Computed values

| compound | symmetry | system | method | remark | result | measured |
|---|---|---|---|---|---|---|
| Co6TiGe6 | P6/mmm | (0001) biaxial strain, ε∥ = -4.5%, ε⊥ = 0 | DFT (PBEsol) | - | DOS within ~0.4 eV of EF 0.714 states/eV per atom; average in-plane stress (tensile positive) -25.57 GPa | - |
| Nb3W | Pmma | - | PET-OMAD-S (machine-learned potential) | - | mean atomic volume 17.0 Å^3/atom | - |
| cubic perovskite barium stannate | - | starting from the Amm2 structure | DFT (PBE) | doubtful: it includes the strain energy of another functional's geometry | structural energy difference relative to the Pm-3m form -0.02 meV/atom | - |
| 2H-WSSe | - | (0001) biaxial strain, ε∥ = +2%, ε⊥ = 0 | optB88-vdW | - | hole effective mass (harmonic mean over directions) 0.744 mₑ; strain energy per atom 11.67 meV/atom; average in-plane stress (tensile positive) 4.684 GPa | - |
| SnSi3 | Fmm2 | - | optB88-vdW | - | mean atomic volume 25.8 Å^3/atom | - |
| NbSiC2 | P3m1 | - | RPBE | doubtful: it includes the strain energy of another functional's geometry | E_form 0.09 eV/atom | - |
| VTiSi2 | Pmm2 | - | DFT (PBE) | - | DOS within ~0.4 eV of EF 0.705 states/eV per atom | - |
| PdCo3Fe4 | Im-3m | - | DFT-LDA | - | DOS within ~0.2 eV of EF 1.218 states/eV per atom; spin polarization P close to the Fermi level -74.71 %; largest single-site spin moment (m_max) 2.663 μ_B | - |
| W3Ag | Pm-3m | - | PET-OMAD-S (machine-learned potential) | - | mean atomic volume 15.7 Å^3/atom | - |
| AuAgBr2 | R-3m | - | DFT (r2SCAN) | - | lattice parameter a 4.108 Å; unit-cell parameter c 19.74 Å; theoretical density 8.022 g/cm3; average distance from each atom to its closest neighbor 2.885 Å | - |
| TaPb2BiO6 | Fm-3m | - | SevenNet-l3i5 (machine-learned potential) | without LO-TO splitting | highest-frequency Γ mode without LO–TO splitting 785 cm⁻¹ | - |
| fluorite hafnia | - | - | DFT (PBE) | - | mean atomic volume 10.9 Å^3/atom | volume = 11.15 Å³/atom (diffraction) |
| ZnSnPAs | I212121 | -1% biaxial strain in the (001) plane | PET-MAD-S 1.6 (machine-learned potential) | - | mean atomic volume 23.7 Å^3/atom | - |
| Al3Ta2Sc2 | P6/mmm | - | DFT (PBEsol) | - | lattice parameter a 5.230 Å; unit-cell parameter c 5.262 Å; theoretical density 7.098 g/cm3; average distance from each atom to its closest neighbor 2.702 Å | - |
| SrBiO2Cl | Cmcm | - | DFT-LDA | - | theoretical density 6.491 g/cm3; average distance from each atom to its closest neighbor 2.428 Å; lattice parameter a 5.615 Å; lattice parameter b 12.00 Å; unit-cell parameter c 5.528 Å; average distance from the Sr site to its 4 nearest neighbors 2.427 Å | a = 5.711, b = 12.408, c = 5.589 Å (powder X-ray diffraction, on the paper's own axes) |
| Hg2Mn3O8 | C2/m | - | DFT (PBEsol) | - | theoretical density 7.668 g/cm3; average distance from each atom to its closest neighbor 1.930 Å; lattice parameter a 10.99 Å; lattice parameter b 5.797 Å; unit-cell parameter c 4.942 Å; conventional-cell β 107.4 deg | - |